Task: estimate the r²SCAN result for B8 beryllium selenide.
Answer: volume per atom 14.8 Å3/atom

Task: estimate the r²SCAN result for NiPd in R-3m.
Answer: volume per atom 13.1 Å3/atom

Task: estimate the r²SCAN+rVV10 result for Tl3Er2TmTe6 in C2/m.
Answer: volume per atom 33.4 Å3/atom

Q: What does r²SCAN+U+rVV10 give for Cs<sub>2</sub>NiGeBr<sub>6</sub> in Fm-3m?
A: The volume per atom is 30.5 Å3/atom.

Task: estimate the r²SCAN result for PdPuS<sub>2</sub> in P2<sub>1</sub>/c.
Answer: volume per atom 19.6 Å3/atom

Q: What does r²SCAN+U give for BaCu8Mg2V6O26 in Pm?
A: The volume per atom is 12.3 Å3/atom.

Q: What does r²SCAN+rVV10 give for GeAsP in P1?
A: The volume per atom is 22.4 Å3/atom.

Task: estimate the r²SCAN result for AgPtF<sub>6</sub> in C2/m.
Answer: volume per atom 14.7 Å3/atom

Task: estimate the r²SCAN result for Ca<sub>2</sub>Pd<sub>2</sub>ZnAl in Ibam.
Answer: volume per atom 21.1 Å3/atom

Task: estimate the r²SCAN+rVV10 result for TbTeI in Pmmn.
Answer: volume per atom 38.2 Å3/atom

Task: estimate the r²SCAN result for CaLu2O4 in Cmcm.
Answer: volume per atom 13.3 Å3/atom
As measured, CaLu2O4 (Pnma) has a volume of 13.29 Å³/atom (diffraction).

Task: estimate the r²SCAN+rVV10 result for Cs<sub>2</sub>Se<sub>2</sub> in Pbam.
Answer: volume per atom 37.0 Å3/atom